DFT results

1. eta-Ta2N3, (100) facet: RPBE ΔE_O (RPBE) 0.092 eV
2. LaGaGe (P3m1): r2SCAN meta-GGA G-modulus 50 GPa, elastic modulus (E) 121 GPa
3. Tb4Se5 (I4/m): r²SCAN+rVV10 atomic volume 25.9 Å³/atom
4. InSn2Bi (I-42d), (103) surface: r²SCAN+rVV10 surface energy γ 0.62 J/m^2
5. LiZr8Nb7C16 (P-1): r2SCAN meta-GGA atomic volume 12.1 Å³/atom
6. Mg4CdSe5 (P3m1), Ag on Cd's site: the study of a defect (r²SCAN+rVV10, against HSE06's band edges, with one trapped carrier's self-interaction removed) energy of formation of the defect with the Fermi energy at the gap centre, in the growth limit that favours it 0.37 eV
7. W4B3 (C2/m): r2SCAN meta-GGA γ (most stable face and termination, B-rich limit) 2.89 J/m^2, Φ (lowest-energy face, lowest-energy termination, B-rich limit) 4.67 eV
8. silicon telluride (P-31m): r²SCAN+D4 atomic volume 28.5 Å³/atom
9. HfTa2C3 (P-3m1): GGA-PBEsol density 14.09 g/cm^3, ΔE vs. competing phases 0 meV/atom, density of states at the Fermi level 0.26 per eV per atom
10. Mn4N3 (I4/mmm): r2SCAN meta-GGA bulk modulus B0 140 GPa
11. Cd2Zn2TeSe3 (C2), Au on Cd's site: the study of a defect (r²SCAN+rVV10, against HSE06's band edges, with one trapped carrier's self-interaction removed) energy of formation of the defect with the Fermi energy at the gap centre, in the growth limit that favours it 1.14 eV, mid-gap defect formation energy minimised over sites and allowed chemical potentials 1.14 eV
12. YPt2Sn (P63/mmc), (10-10) facet: r²SCAN+rVV10 surface energy γ 1.69 J/m^2
13. beta-silver gallium oxide: HSE06 hybrid DFT relative mass loss Δm/m0 for the first O2 release step 3.8 %
14. Dy3TaO7 (C2221): r2SCAN meta-GGA r2SCAN high-frequency relative permittivity 4.23
15. CrNi6Sn (P4/mmm): r2SCAN meta-GGA formation energy per atom -0.04 eV atom⁻¹
16. HfCo3B2 (P6/mmm): r²SCAN+rVV10 bulk modulus B0 278 GPa
17. FeZr7Mo8O32 (C2): r²SCAN+U density 6.49 g/cm^3, ΔE vs. competing phases 65 meV/atom
18. Co4RuAl (C2/m), (11-2) facet: r2SCAN meta-GGA work function 4.81 eV
19. Zr8Ga4CN3 (P-3m1), (10-12) surface: r2SCAN meta-GGA work function 3.39 eV
20. Cd5Te4Se (P3m1): r²SCANh atomic volume 33.8 Å³/atom
21. LiGaI3 (P21/m): r²SCAN+rVV10 atomic volume 33.6 Å³/atom [experimental value: volume 34.32 Å³/atom (diffraction)]
22. K4Hf5O12 (P-3m1): r2SCAN meta-GGA G-modulus 66 GPa, elastic modulus (E) 171 GPa
23. gallium vanadate (Cmcm): r²SCAN+U+rVV10 density 4.52 g/cm^3
24. Sc6Sb5Te (C2/m): r2SCAN meta-GGA net magnetization 0.00 Bohr magnetons per atom